PBEsol gives AlGaPd2Cd4 in P-6m2 (using the Mg4Pd2GaAl cell parameters) an intrinsic resistivity at 300 K of 7.9 uOhm cm. PBEsol gives Ge3C in R3m (-2.25% uniaxial strain along [11-20], other dimensions held) an intrinsic resistivity at 300 K of 53.6 uOhm cm. PBEsol gives InAuSb in P3m1 an intrinsic resistivity at 300 K of 21.8 uOhm cm. PBEsol gives Lu3N2 in P-3m1 an intrinsic resistivity at 300 K of 19.0 uOhm cm. PBEsol predicts that YLuZr in P3m1 has an intrinsic resistivity at 300 K of 91.3 uOhm cm. r²SCAN gives Mo3Nb2W in Cmmm an intrinsic resistivity at 300 K of 5.9 uOhm cm. PBEsol predicts that BaY in Pmmn has an intrinsic resistivity at 300 K of 99.4 uOhm cm. r²SCAN predicts that NiPtSi in P3m1 (uniaxial [1-100] strain of +3.6%, laterally clamped) has an intrinsic resistivity at 300 K of 11.3 uOhm cm. Measurements on unstrained NiPtSi (P-62m) find a resistivity of 273 μΩ cm (polycrystal, 300 K, four-probe). PBEsol gives Al2Sc6O in Fm-3m an intrinsic resistivity at 300 K of 45.1 uOhm cm. r²SCAN predicts that In4CuNi2 in I4/mmm has an intrinsic resistivity at 300 K of 11.3 uOhm cm. r²SCAN gives SnPd3Mg2 in P-3m1 an intrinsic resistivity at 300 K of 8.5 uOhm cm. PBEsol gives Ni2TaTi3 in Fmm2 an intrinsic resistivity at 300 K of 87.6 uOhm cm. PBEsol predicts that GaHf2Sb3 in P-4m2 (using the Hf2SnSb3 cell parameters) has an intrinsic resistivity at 300 K of 51.8 uOhm cm. r²SCAN gives MoP2 (molybdenum diphosphide) in Cmc21 (+4.5% shear, axes [001] and [010]) (remark: doubtful) an intrinsic resistivity at 300 K of 39.3 uOhm cm. When unstrained MoP2 (orthorhombic Cmc21) is measured, the resistivity is 25.78 μΩ cm (single crystal, 300 K, four-probe resistivity). PBEsol gives TiTaB4 in Pmma ((2,2) superlattice) an intrinsic resistivity at 300 K of 5.4 uOhm cm. PBEsol gives Nb3C in Cmcm (using the V3C cell parameters) an intrinsic resistivity at 300 K of 15.1 uOhm cm.